With r2SCANh+SOC, we obtain for HfCl2 (Fmm2) (on the lattice of TiCl2) a calculated band gap of 1.2 eV.
With DFT-HSE06, we obtain for Y$_{2}$GdScS$_{6}$ (C2/m) a calculated band gap of 1.5 eV.
Calculations on MgSc$_{2}$O$_{4}$ (Cmce) with DFT-PBEsol yield a calculated band gap of 3.5 eV.
Calculations on Al$_{3}$N$_{2}$P (Cmc2$_{1}$) (at the lattice parameters of Ga$_{3}$N$_{2}$P) with GW (G0W0@r2SCAN) yield a calculated band gap of 4.1 eV.
With revPBE0, we obtain for Ge (P43212) a calculated band gap of 1.6 eV.
With DFT-r2SCAN, we obtain for MnFe$_{3}$Si$_{4}$ (R3) (-0.8% (0001) biaxial strain) a calculated band gap of 0.0 eV.
With DFT-PBEsol, we obtain for FeAl (Pm-3m) (+0.8% biaxial strain in the (111) plane) a calculated band gap of 0.0 eV. Experimentally, unstrained FeAl (Pm-3m) has a band gap of 0 eV (metallic, no gap).
With DFT-HSE06, we obtain for Sc$_{3}$Te$_{4}$ (I$\bar{4}$3d) a calculated band gap of 0.0 eV.
Calculations on B$_{2}$SbAs (Cm) (Cm ordering, 44% unlike pairs) with DFT-r2SCAN yield a calculated band gap of 0.8 eV.
With HSE06+D3(BJ), we obtain for monoclinic In2SSeTe (Pm) a calculated band gap of 1.0 eV.
With DFT-HSE06, we obtain for ZrCuSi (P6$_{3}$/mmc) a calculated band gap of 0.0 eV.
Calculations on Ca3LaRh4Sn8 (Cm) (at 3 GPa) with DFT-PBEsol yield a calculated band gap of 0.0 eV.